Formula & Space group & Case & measured & Theory & Remark & Result \\
\hline
cubic MgAu2Sn & Fm-3m & - & - & mBEEF & - & E_f -0.40 eV per atom \\
tetragonal MgZnGeSe4 & I-4 & - & - & HSE06 & - & theoretical Eg 2.45 eV \\
orthorhombic AgAuCuVTe4 & P222 & - & - & PBEsol & doubtful & relative permittivity εr (electronic contribution, averaged over directions) 11.72; zero-frequency electronic refractive index (directional average) 3.424 \\
orthorhombic ordered Rb0.5K0.5BrF & Cmcm & - & - & r2SCAN & - & highest zone-center phonon frequency of the computed cell 294.3 cm^-1; energy of mixing ΔE_mix (reference states: KBrF and RbBrF, both in space group I4/mmm) 5.183 meV/atom \\
tetragonal Si2CGe & P-4m2 & pressurized to 10 GPa & - & MS-PBEl & - & density of electronic states g(E) within roughly 0.2 eV on either side of the Fermi level 0.176 states/eV per atom; average electron speed at the Fermi level 4.934 10⁵ m/s \\
monoclinic RbNaMgO2 & C2/c & +1.5% biaxial strain parallel to (001) & - & r2SCAN & - & theoretical Eg 3.34 eV \\
rhombohedral ordered Sc0.5Al0.5YN2 & R-3m & - & - & PET-MAD-S 1.6 (machine-learned potential) & - & E_f -1.78 eV per atom \\
trigonal Sc2MnRu2Sn & P-3m1 & - & - & MACE-MPA-0 (machine-learned potential) & - & mean atomic volume 16.5 A^3/atom \\
cubic PtAg3 & Pm-3m & -1% biaxial strain parallel to (111) & - & r2SCAN & - & frequency of the lowest Γ-point optical mode (negative values denote imaginary frequencies) 111.9 cm^-1 \\
Nb6C2O3N & Cm & - & - & r2SCAN & - & E_f -1.42 eV per atom \\
CrB-type TaB & - & +0.8% biaxial strain parallel to (001) & - & MACE-MPA-0 (machine-learned potential) & without LO-TO splitting & highest phonon wavenumber at q = 0 (without LO–TO splitting) 556 cm^-1 \\
tetragonal CuMnAs & P4/nmm & -1% biaxial strain parallel to (001) & CuMnAs (tetragonal Cu2Sb type, P4/nmm): ordered moment = 3.6 μB (film, for Mn, 300 K, neutron diffraction) & HSE12 & not the ground state; doubtful: it relaxed to a cell whose proportions differ from the given one's by over 8% & density of electronic states g(E) within roughly 0.2 eV on either side of the Fermi level 0.111 states/eV per atom; spin polarization around the Fermi energy 6.24 %; max. atomic spin moment ms 4.600 μ_B; strain energy per atom 1.354 meV/atom; average in-plane stress (tensile positive) -1.304 GPa \\